{"compound": "wurtzite MgO", "space_group": "P6₃mc, #186", "experiment": "MgO (Fm-3m): volume = 9.34 Å³/atom (296 K, diffraction)", "method": "r²SCAN", "remark": "doubtful", "volume [Å³/atom]": 11.7}
{"compound": "SnZnSeTe", "space_group": "Pm", "system": "-3% biaxial strain in the (001) plane", "method": "PET-OMat-S (machine-learned potential)", "volume [Å³/atom]": 29.3}
{"compound": "Pb2Ge", "space_group": "Fm-3m", "method": "PET-MAD-S 1.6 (machine-learned potential)", "volume [Å³/atom]": 30.7}
{"compound": "NaAg₃Cl₂Br₂", "space_group": "R3̄m, #166", "system": "1 GPa", "method": "GFN1-xTB (tight binding)", "volume [Å³/atom]": 22.1}
{"compound": "SnPbAg₂S₄", "space_group": "C2/m, #12", "system": "-0.8% [100] uniaxial strain", "method": "PET-MAD-S 1.6 (machine-learned potential)", "volume [Å³/atom]": 21.2}
{"compound": "AuCu3-type In₃Sc", "space_group": "Pm3̄m, #221", "experiment": "volume = 22.18 Å³/atom (diffraction)", "method": "PBE", "volume [Å³/atom]": 23.2}
{"compound": "BiInCuZr", "space_group": "P4/nmm, #129", "system": "biaxially strained by -2% in the (001) plane", "method": "MACE-MPA-0 (machine-learned potential)", "volume [Å³/atom]": 21.2}
{"compound": "WTiO4", "space_group": "Cmmm", "method": "SevenNet-0 (machine-learned potential)", "remark": "doubtful: it relaxed to a cell whose proportions differ from the given one's by over 8%", "volume [Å³/atom]": 11.6}
{"compound": "Mo₂HfN₃", "space_group": "C2/m, #12", "system": "C2/m chemical order, 50% hetero-pairs", "method": "PBE", "volume [Å³/atom]": 10.7}
{"compound": "Mo₂SSe₃", "space_group": "P6̄m2, #187", "system": "biaxially strained by -1% in the (0001) plane", "method": "GFN1-xTB (tight binding)", "remark": "doubtful: it relaxed to a cell whose proportions differ from the given one's by over 8%", "volume [Å³/atom]": 19.3}
{"compound": "Al₃In₃AsSb₅", "space_group": "Pmm2, #25", "system": "biaxially strained by +2% in the (001) plane", "method": "PBEsol", "volume [Å³/atom]": 31.1}
{"compound": "AlFeBi₂O₆", "space_group": "C2/m, #12", "system": "8 GPa", "method": "PBEsol", "volume [Å³/atom]": 10.5}